Simulation summary

We ran DFT (r2SCAN) on HfW2O8 (space group C2/m) (remark: relaxed again to a c axis 8% longer than its try's) and found that its high-frequency dielectric constant is 3.66 and its min ω_opt(Γ) is 42 cm^-1.

We ran DFT (r2SCAN) on rhombohedral Hf₄Ru₅In (space group R-3m) and found that its density is 13.27 g/cm3, its formation energy with respect to competing phases is -1 meV per atom, its E_coh is 6.69 eV per atom and its DOS at the Fermi level is 0.36 per eV per atom.

When orthorhombic RbB₃O₅ (space group P2₁2₁2₁) is calculated with hybrid DFT (HSE06), the computed band gap is 7.2 eV.

When orthorhombic Ag₆InSb (space group Pmm2) is calculated with DFT (r2SCAN), the density is 9.71 g/cm3, the formation energy with respect to competing phases is 59 meV per atom, the E_coh is 2.77 eV per atom and the DOS at the Fermi level is 0.27 per eV per atom.

When BiGeSe3 (space group P-31m) is calculated with HSE06+D3, the cell volume per atom is 26 Å3/atom.

When orthorhombic AgSn₃Se₄ (space group Cmmm) is calculated with r²SCAN+rVV10, the density is 6.55 g/cm3, the formation energy with respect to competing phases is 37 meV per atom, the E_coh is 3.43 eV per atom and the DOS at the Fermi level is 0.41 per eV per atom.

When a (-112) slab of triclinic BiNiO₃ (space group P-1) is calculated with r²SCAN+U+rVV10, the surface energy γ is 1.2 J m⁻².

We ran hybrid DFT (HSE06) on orthorhombic BiInO₄ (space group Cmmm) and found that its computed smallest direct band-gap energy Eg,dir is 0.94 eV, its computed band-gap energy (incl. SOC) is 0.99 eV, its density is 8.12 g/cm3 and its formation energy with respect to competing phases is 55 meV per atom.

We ran DFT (r2SCAN) on a neutral vacancy on the Pb sublattice (V(Pb)) in tetragonal Pb₂ZrTiO₆ (space group P4mm) (Pb-rich) and found that its E_form is 4.5 eV.

We ran DFT (r2SCAN) on a (10-1) slab of monoclinic Ti₂NbC₂ (space group C2/c) and found that its workfunction is 3.8 eV.

We ran DFT (r2SCAN) on a (103) slab of tetragonal MgFe₃Cr₈O₁₆ (space group P-4m2) (remark: may be polar) and found that its surface energy γ is 1.7 J m⁻².

We ran hybrid DFT (HSE06) on monoclinic GaV₃O₈ (space group P2₁/m) and found that its cell volume per atom is 11 Å3/atom.

When orthorhombic CsSmZnTe₃ (space group Cmcm) is calculated with hybrid DFT (HSE06), the cell volume per atom is 38 Å3/atom. Experiment gives it a volume of 36.31 Å³/atom (153 K, diffraction).

We ran DFT (r2SCAN) on TaCo4Be3 (space group P4/mmm) and found that its elongation of the crystal's equilibrium form is 1, its degree of flatness of the equilibrium particle shape is 1.01, its largest {hkl} Wulff area fraction is 31 %, its mean surface energy of the equilibrium morphology is 3.01 J m⁻², its formation energy at a particle size of 5 nm is 0.035 eV per atom and its ECS sphericity is 0.95.

When a neutral vacancy on the Bi sublattice (V(Bi)) in monoclinic Ca₂YBiO₆ (space group P2₁/c) (Bi-rich) is calculated with DFT (r2SCAN), the E_form is 9.4 eV.

We ran DFT (r2SCAN) on cubic HfZrRu₂H₆ (space group Fm-3m) and found that its net spin moment is 0.0 Bohr magnetons per atom.

When a (112) slab of tetragonal ScIrAl₅ (space group P4/mmm) is calculated with the study of adsorption in HSE06+D4 (starting from r²SCAN's structures), the ΔE_Cl* (HSE06+D4) is -2.21 eV.

When kesterite Cu₂ZnSiSe₄ is calculated with r²SCAN+rVV10, the density is 5.34 g/cm3, the formation energy with respect to competing phases is -2 meV per atom and the E_coh is 3.68 eV per atom. As measured, Cu2ZnSiSe4 (orthorhombic wurtz-stannite, Pmn21) has a density of 5.22 g/cm³ (observed).

When orthorhombic KSi₃As₃ (space group Pbam) is calculated with evGW0, the computed band gap is 2.5 eV.

When orthorhombic BiCoO₃ (space group Pnma) is calculated with r²SCAN+U, the density is 8.90 g/cm3 and the formation energy with respect to competing phases is 102 meV per atom.

When orthorhombic LiAc₂Ge₃ (space group Fmmm) is calculated with r²SCAN+rVV10, the density is 7.53 g/cm3, the formation energy with respect to competing phases is -7 meV per atom, the E_coh is 4.37 eV per atom and the DOS at the Fermi level is 0.30 per eV per atom.

We ran DFT (r2SCAN) on a (10-13) slab of hexagonal CaZnSn (space group P6₃mc) and found that its surface energy γ is 0.9 J m⁻².

We ran G₀W₀@r²SCAN on ZrGeTe4 (space group Cmc21) and found that its computed G₀W₀ quasiparticle band gap is 0.66 eV. In the lab, it shows an optical gap of 0.5 eV (roughly, an indirect gap, at room temperature, from a Tauc plot, on bulk flakes).

When monoclinic HfGe₂O₆ (space group C2/c) is calculated with DFT (r2SCAN), the ΔEf is -2.4 eV per atom.

We ran r²SCAN+U on γ-CoV₂O₆ (remark: the magnetic order is undecided) and found that its net spin moment is 0.3 Bohr magnetons per atom. Experiment gives CoV2O6 (P-1) a saturation moment per atom of 0.3222 μB (powder, in a saturating field, 2 K, magnetisation isotherm).

We ran r²SCAN+rVV10 on a (001) slab of tetragonal Y₅InTe₄ (space group I4/m) and found that its surface energy γ is 0.7 J m⁻².

We ran DFT (r2SCAN) on orthorhombic Zr₇Pt₁₀ (space group Cmce) and found that its incompressibility is 191 GPa.

We ran DFT (r2SCAN) on a (001) slab of tetragonal ScPd₅Sn (space group P4/mmm) and found that its surface energy γ is 1.4 J m⁻².

We ran DFT (r2SCAN) on the (31-1) surface of Zr2CoGe2 (space group C2/m) and found that its surface energy γ is 1.7 J m⁻².

When Rb3GdBr6 (space group C2) is calculated with r²SCAN+U, at the ground state's structure, the estimated depth of the Ce³⁺ 5d level below the conduction band edge is 0.98 eV.

When Cu9Ag (space group C2/m) is calculated with DFT (r2SCAN), the ΔEf is 0.0 eV per atom.

When a (021) slab of orthorhombic Ba₂CdSb₂ (space group Cmc2₁) is calculated with r²SCAN+rVV10, the surface energy γ is 0.6 J m⁻².